Simulation summary

compound; symmetry; system; method; remark; result; measured
CuAu-I ordered In0.5Ga0.5As; -; -; PBEsol; doubtful: the run may have ended in a false, metastable or unconverged electronic or spin state; "G_VRH 30.14 GPa; Hill-averaged Young's modulus 77.70 GPa; elastic stiffness constant C11 102.2 GPa; elastic stiffness constant C12 33.98 GPa; polycrystalline Poisson's ratio ν (Hill average) 0.289; Vickers hardness (empirical model) 4.551 GPa"; -
CdHg4Se6Zn; Cm; -; PET-OMat-S (machine-learned potential); -; "G_VRH 16.17 GPa; Hill-averaged Young's modulus 43.18 GPa; polycrystalline Poisson's ratio ν (Hill average) 0.335; longitudinal wave velocity of the polycrystalline aggregate 3.084 km s⁻¹; transverse acoustic velocity v_T in polycrystalline form 1.536 km s⁻¹; Debye characteristic temperature from elastic data 166.3 K"; -
CdHgSeTe; P3m1; -; Stillinger-Weber (force field); -; "G_VRH 20.35 GPa; Hill-averaged Young's modulus 53.34 GPa; elastic stiffness constant C11 74.38 GPa; elastic stiffness constant C12 33.26 GPa; elastic stiffness constant C13 31.51 GPa; elastic stiffness constant C33 81.02 GPa"; -
MoS3SeTi; P3m1; -; GFN1-xTB (tight binding); doubtful: it relaxed to a cell whose proportions differ from the given one's by over 8%; "G_VRH 16.75 GPa; Hill-averaged Young's modulus 45.35 GPa; elastic stiffness constant C11 124.3 GPa; elastic stiffness constant C12 45.17 GPa; elastic stiffness constant C13 17.04 GPa"; -
PdRuSi2; Pmc21; -; SevenNet-l3i5 (machine-learned potential); -; "G_VRH 55.28 GPa; Hill-averaged Young's modulus 150.2 GPa; polycrystalline Poisson's ratio ν (Hill average) 0.358; longitudinal wave velocity of the polycrystalline aggregate 5.741 km s⁻¹; transverse acoustic velocity v_T in polycrystalline form 2.699 km s⁻¹; Debye characteristic temperature from elastic data 371.6 K"; -
ordered GaP0.5As0.5; P3m1; -; LDA; -; "G_VRH 50.14 GPa; Hill-averaged Young's modulus 124.7 GPa; elastic stiffness constant C11 154.7 GPa; elastic stiffness constant C12 51.41 GPa; elastic stiffness constant C13 34.07 GPa"; -
Mg2Pt; Fm-3m; -; MACE-MPA-0 (machine-learned potential); -; "G_VRH 23.13 GPa; Hill-averaged Young's modulus 62.00 GPa; elastic stiffness constant C11 104.9 GPa; elastic stiffness constant C12 44.63 GPa; elastic stiffness constant C44 19.35 GPa"; -
Fe3Co3O8; R-3m; -; SevenNet-0 (machine-learned potential); -; "G_VRH 43.31 GPa; Hill-averaged Young's modulus 103.3 GPa; elastic stiffness constant C11 134.8 GPa; elastic stiffness constant C12 27.67 GPa; elastic stiffness constant C13 14.78 GPa; elastic stiffness constant C33 122.4 GPa"; -
Ga3PSb2; Imm2; using the Ga3PAs2 cell parameters; PBEsol; -; "G_VRH 38.23 GPa; Hill-averaged Young's modulus 103.4 GPa"; -
CaH12I2O6; P321; -; SevenNet-l3i5 (machine-learned potential); -; "G_VRH 7.87 GPa; Hill-averaged Young's modulus 20.24 GPa; elastic stiffness constant C11 30.65 GPa; elastic stiffness constant C12 18.11 GPa; elastic stiffness constant C13 6.52 GPa; elastic stiffness constant C33 23.24 GPa"; -
L12 Ir3Ta; -; -; PET-OMat-S (machine-learned potential); -; "G_VRH 200.2 GPa; Hill-averaged Young's modulus 493.6 GPa; elastic stiffness constant C11 501.8 GPa; elastic stiffness constant C12 210.6 GPa; elastic stiffness constant C44 247.8 GPa; polycrystalline Poisson's ratio ν (Hill average) 0.233"; -
AlO8ScTa2; Imm2; -; SevenNet-0 (machine-learned potential); -; "G_VRH 92.03 GPa; Hill-averaged Young's modulus 238.9 GPa"; -
ClF3Pb2; R3m; -; SevenNet-0 (machine-learned potential); -; "G_VRH 13.16 GPa; Hill-averaged Young's modulus 35.13 GPa; elastic stiffness constant C11 60.14 GPa; elastic stiffness constant C12 27.82 GPa; elastic stiffness constant C13 23.27 GPa; elastic stiffness constant C33 51.24 GPa"; -
rutile stannic oxide; -; -; rigid-ion Morse (force field); -; "G_VRH 116.7 GPa; Hill-averaged Young's modulus 296.1 GPa; elastic stiffness constant C11 302.1 GPa; elastic stiffness constant C12 188.0 GPa; elastic stiffness constant C13 131.4 GPa; elastic stiffness constant C33 421.6 GPa"; shear modulus = 101.8 GPa (rutile), Young's modulus = 263 GPa (298 K), C11 = 261.7 GPa (single crystal), C12 = 177 GPa (single crystal, ultrasonic pulse superposition), C13 = 155.5 GPa (cassiterite (rutile structure), 298 K), C33 = 449.6 GPa (cassiterite (rutile structure), 298 K)
O12SnZn3Zr4; Im-3; -; MACE-MPA-0 (machine-learned potential); -; "G_VRH 64.47 GPa; Hill-averaged Young's modulus 172.0 GPa; elastic stiffness constant C11 295.1 GPa; elastic stiffness constant C12 111.2 GPa; elastic stiffness constant C44 50.66 GPa; polycrystalline Poisson's ratio ν (Hill average) 0.334"; -
HfO2PbS; P4/mmm; pressure: 3 GPa; SevenNet-l3i5 (machine-learned potential); -; "G_VRH 61.85 GPa; Hill-averaged Young's modulus 159.7 GPa; elastic stiffness constant C11 337.6 GPa; elastic stiffness constant C12 110.0 GPa; elastic stiffness constant C13 43.73 GPa; elastic stiffness constant C33 168.8 GPa"; -